First-principles data

| Formula | Space group | System | Theory | Remark | Result | measured |
|---|---|---|---|---|---|---|
| orthorhombic BiFe2O8Sb | Immm, no. 71 | - | PBEsol+U | - | density of states within about 0.4 eV of the Fermi level 0.261 states/eV per atom; largest spin moment on one atom 4.164 μB | - |
| orthorhombic NbO8Ti2V | C222, no. 21 | on the lattice of NbWTi2O8 | LAK | - | density of states within about 0.4 eV of the Fermi level 0.202 states/eV per atom; spin polarisation near the Fermi level 97.30 %; largest spin moment on one atom 1.696 μB | - |
| TaV3Co4Ge4 | Pm | - | AM05 | - | density of states within about 0.4 eV of the Fermi level 0.837 states/eV per atom | - |
| orthorhombic InNi2 | Pnma, no. 62 | - | LDA | - | density of states within about 0.4 eV of the Fermi level 0.792 states/eV per atom | - |
| Cr2NiAu | P4/mmm | +1.2% uniaxial strain along [110] | PBEsol+SOC | - | density of states within about 0.4 eV of the Fermi level 1.071 states/eV per atom; largest spin moment on one atom 2.160 μB; largest orbital moment on one atom, in size 0.005 μB | - |
| hexagonal B2Mn | P6/mmm, no. 191 | - | WC | - | density of states within about 0.4 eV of the Fermi level 0.272 states/eV per atom; largest spin moment on one atom 2.144 μB; magnetocrystalline anisotropy (positive for an easy axis) -0.025 meV/atom; magnetocrystalline anisotropy per volume (positive for an easy axis) -0.538 MJ/m³; orbital moment of the most magnetic element 0.012 μB | ordered moment = 2.6 μB (powder, for Mn, neutron diffraction) |
| Cr3Ir13 | Amm2 | - | PBEsol | doubtful | density of states within about 0.4 eV of the Fermi level 0.952 states/eV per atom; spin polarisation near the Fermi level 0.14 %; largest spin moment on one atom 1.041 μB | - |
| rhombohedral MnPtTe | R3m, no. 160 | -0.5% uniaxial strain along [1-100] | PBEsol | - | density of states within about 0.4 eV of the Fermi level 0.323 states/eV per atom; largest spin moment on one atom 4.039 μB; energy relative to the unstrained cell 0.062 meV/atom; uniaxial stress, positive in tension -0.212 GPa | - |
| monoclinic ordered Ta0.25Nb0.75CoP | Pm, no. 6 | at 3 GPa | optB88-vdW | - | density of states within about 0.4 eV of the Fermi level 0.699 states/eV per atom | - |
| orthorhombic ordered NbPtGe0.5Si0.5 | Pmc21, no. 26 | - | r2SCAN | - | density of states within about 0.4 eV of the Fermi level 0.529 states/eV per atom | - |
| triclinic Cu8PbPt6Sn | P-1, no. 2 | -1% biaxial strain in the (001) plane | HSE06 | - | density of states within about 0.4 eV of the Fermi level 0.232 states/eV per atom | - |
| orthorhombic AgFe2SbTe4 | Aem2, no. 39 | - | r2SCAN | not the ground state | density of states within about 0.4 eV of the Fermi level 0.561 states/eV per atom; spin polarisation near the Fermi level -40.38 %; largest spin moment on one atom 3.349 μB; energy relative to the I-42m order -8.203 meV/atom | - |